C9H13N3OSSn [P21] / r2SCAN+rVV10 / mean atomic volume: 11.0 Å³/atom
CaCu3O13P3 [P21/m] / r2SCAN meta-GGA / mean atomic volume: 11.4 Å³/atom
iron nickel phosphide Fe3NiP8 [P2/m] / r2SCAN meta-GGA / mean atomic volume: 12.9 Å³/atom
Tl2TiSb2Se6 [C2/m] / r2SCAN+rVV10 / mean atomic volume: 28.2 Å³/atom
Ba-Ir-Au compound Ba12Ir2Au5 [C2/m] / r2SCAN meta-GGA / mean atomic volume: 42.3 Å³/atom
Co-Ni-Ga compound CoNi2Ga6 [P-3m1] / r2SCAN meta-GGA / mean atomic volume: 14.8 Å³/atom
Ta-V-Pt compound Ta2VPt [P42/mmc] / r2SCAN meta-GGA / mean atomic volume: 16.4 Å³/atom
Zr-Zn-In compound ZrZnIn [P63/mmc] / r2SCAN meta-GGA / mean atomic volume: 19.4 Å³/atom
potassium titanium sulfide K5Ti2S6 [C2/c] / r2SCAN+rVV10 / mean atomic volume: 30.1 Å³/atom
rubidium lithium magnesium bromide RbLiMgBr4 [P21/m] / r2SCAN+rVV10 / mean atomic volume: 30.6 Å³/atom
CoFeSb4O12 [Cmmm] / r2SCAN+U / mean atomic volume: 11.4 Å³/atom
K8O4Br [C2/m] / r2SCAN+rVV10 / mean atomic volume: 31.9 Å³/atom
La-Zn compound La3Zn [Immm] / r2SCAN meta-GGA / mean atomic volume: 32.1 Å³/atom
Y-Ga-Al compound Y3GaAl2 [P-3m1] / r2SCAN meta-GGA / mean atomic volume: 23.1 Å³/atom
La-Mg-Pd-Ga compound LaMgPd2Ga [I-4m2] / r2SCAN meta-GGA / mean atomic volume: 20.4 Å³/atom
MnNaPO4 [Cmcm] / r2SCAN+U / mean atomic volume: 11.4 Å³/atom [experimental value: MnNaPO4 (Pnma): volume 11.46 Å³/atom (diffraction)]
FeMn7O10Cl3 [Fm-3m] / r2SCAN+U / mean atomic volume: 13.5 Å³/atom
calcium gold zinc arsenide Ca2AuZn2As3 [P63/mmc] / r2SCAN meta-GGA / mean atomic volume: 21.7 Å³/atom
rubidium platinum plutonium sulfide Rb2Pt3PuS6 [Fmmm] / r2SCAN+rVV10 / mean atomic volume: 24.3 Å³/atom
Fr4HfPo4 [I-42m] / r2SCAN+rVV10 / mean atomic volume: 54.9 Å³/atom
Mg11Ni4Ga9 [Cmmm] / r2SCAN meta-GGA / mean atomic volume: 17.1 Å³/atom
strontium phosphide Sr2P3 [Pnna] / r2SCAN meta-GGA / mean atomic volume: 24.6 Å³/atom
Mn2O3F [Amm2] / r2SCAN+U / mean atomic volume: 10.0 Å³/atom
BaB4O7 [Pmn21] / r2SCAN meta-GGA / mean atomic volume: 8.9 Å³/atom